Simulation summary

When a sheet of TiAsCl is calculated with PBEsol (remark: doubtful), the electron affinity is 4.4 eV.
When SnSe2 (tin diselenide) in No. 227 is calculated with PBE, the formation energy from the elements is -0.3 eV per atom. In the lab, SnSe2 (P-3m1) shows a formation enthalpy of -124.7 kJ/mol (298 K).
We ran PBE on the (0 1 0) surface of cubic palladium diselenide (6.3 Å film) and found that its mean nearest-neighbour (NN) spacing is 2.490 Å, its slab thickness between the outermost nuclei is 4.835 Å and its smallest interatomic separation is 2.460 Å.
We ran LAK on Hf2GeSiO8 in I-4 (remark: doubtful: it includes the strain energy of another functional's geometry) and found that its formation energy from the elements is -3.2 eV per atom.
When NbMo5 in No. 65 is calculated with PBE, the density of states within about 0.2 eV of the Fermi energy is 0.549 states/eV per atom.
When a sheet of beta-lead(II) oxide (2 layers) is calculated with PBE+D3, the cleaving energy is 0.3 J/m2.
When the (11-20) surface of Ga3AsSb2 in No. 156 (8.5 Å film) is calculated with PBE, the electron affinity is 3.9 eV.
We ran r²SCAN on a sheet of InGaSe2 in P3m1 (3 layers) and found that its computed bandgap energy is 1.2 eV.
We ran r²SCAN+rVV10 on SnBiSbTe4 in No. 160 and found that its conduction-band effective mass is 0.15 m0.
When TaMoN2 in No. 25 is calculated with LDA, the density of states within about 0.4 eV of the Fermi energy is 0.392 states/eV per atom.
When a sheet of GeBiSbTe4 in No. 160 (1 layer) is calculated with rev-vdW-DF2, the electron affinity is 4.3 eV.
We ran PBE on a sheet of CdI2-type germanium diiodide (1 layer) (remark: doubtful) and found that its mh* (harmonic average over directions) is 0.836 m0.
When a sheet of orthorhombic germanium monosulfide (3 layers) is calculated with LDA, the valence band maximum below the vacuum level is 5.1 eV. Experiment gives GeS (orthorhombic (GeS-type, Pnma)) an ionisation energy of 5.7 eV (photoemission).
When a neutral Se-site vacancy (next to 3 W) in WTiSe4 in No. 187 (24-atom cell, from the pure elements) is calculated with PET-MAD-S 1.6 (machine-learned potential) (remark: doubtful: it includes the strain energy of another functional's geometry), the defect formation enthalpy ΔHf is 3.8 eV.
We ran PBEsol on the (11-20) surface of MnCo in No. 187 (4.9 Å film) (remark: doubtful) and found that its density of states within about 0.2 eV of the Fermi energy is 1.759 states/eV per atom, its electron spin polarization in an energy window around EF is -16.76 % and its max. atomic spin moment ms is 3.097 μB.
We ran PBE on WGeSi in No. 107 and found that its density of states within about 0.4 eV of the Fermi energy is 0.191 states/eV per atom.
We ran r²SCAN on Se replacing P in In3P2As in No. 164 (1 in 8) and found that its lattice parameter a is 3.932 Å, its cell parameter along the c axis is 9.746 Å, its average of the 6 shortest interatomic distances from the doping site is 2.857 Å and its relative variation of the volume per atom is 1.186 %.
When Cs4BiNbBr12 in No. 166 is calculated with LDA (remark: doubtful: it includes the strain energy of another functional's geometry), the formation energy from the elements is -1.6 eV per atom.
When KSnAs in No. 186 is calculated with HSEsol, the computed bandgap energy is 0.8 eV. Experimentally, it has an optical gap of 0.65 eV (from a Tauc plot for an indirect gap, at an unstated temperature, by diffuse reflectance).
When Ge replacing Al in Cu2InAlO4 in No. 166 (1 in 4) is calculated with r²SCAN, the lattice parameter a is 3.103 Å, the cell parameter along the c axis is 34.80 Å, the average of the 6 shortest interatomic distances from the doping site is 2.092 Å and the relative variation of the volume per atom is 2.570 %.
When the (1 0 0) surface of ordered Mg0.25Zn0.75O in No. 44 (6.9 Å film) is calculated with PBEsol, the valence band maximum below the vacuum level is 5.4 eV.
When Sb replacing Mo in 2H-molybdenum diselenide in No. 194 (1 in 8) is calculated with PBEsol (remark: doubtful: the moment doesn't fit the electron count, so bands are partly filled on this k-mesh), the net magnetic moment of the simulation cell (spin only) is 0.817 μB and the max. atomic spin moment ms is 0.262 μB.
When cinnabar-type HgSe in P3121 is calculated with r²SCAN, the mean atomic volume is 28 Å³/atom. In the lab, HgSe (F-43m) shows a volume of 27.98 Å³/atom (diffraction).
When InGaAl2Se6 in No. 146 is calculated with PBEsol, the mean atomic volume is 22 Å³/atom.
When Pb substituting for Bi in Bi2O2Se in I4/mmm (10% Pb) is calculated with PBE (remark: doubtful: the moment doesn't fit the electron count, so bands are partly filled on this k-mesh), the net magnetic moment of the simulation cell (spin only) is 0.778 μB and the max. atomic spin moment ms is 0.098 μB.
We ran SCAN on a sheet of Bi3SbTe6 and found that its electron affinity is 4.4 eV.
We ran vdW-DF-cx on the (0001) surface of quartz (silica) in No. 154 (9.1 Å film) and found that its electron affinity is 4.8 eV. In the lab, SiO2 (amorphous) shows an electron affinity of 0.9 eV (298 K).
When ZrNb2C3 in No. 71 is calculated with PBE, the crystallographic density Dx is 7.345 g/cc, the mean nearest-neighbour (NN) spacing is 2.258 Å, the lattice parameter a is 3.217 Å, the lattice constant b is 4.558 Å, the cell parameter along the c axis is 9.654 Å and the mean Zr–neighbor distance (6 nearest neighbors) is 2.298 Å.
We ran LDA on a sheet of ordered In0.75Ga0.25Se in No. 6 (2 layers) and found that its computed bandgap energy is 0.9 eV.
When NaSrIn3P4 in No. 215 is calculated with PBE, the lattice parameter a is 6.344 Å.
We ran PBEsol on Y replacing Eu in EuCd2As2 in No. 164 (1 in 6) and found that its substitutional energy is 0.7 eV.
When the (11-20) surface of AgBiAsI in No. 160 (8.3 Å film) is calculated with PBE (remark: doubtful: the cells may differ in a second way, such as a distortion that only some of them made, so their differences needn't come from the stated change), the valence band maximum below the vacuum level is 5.0 eV.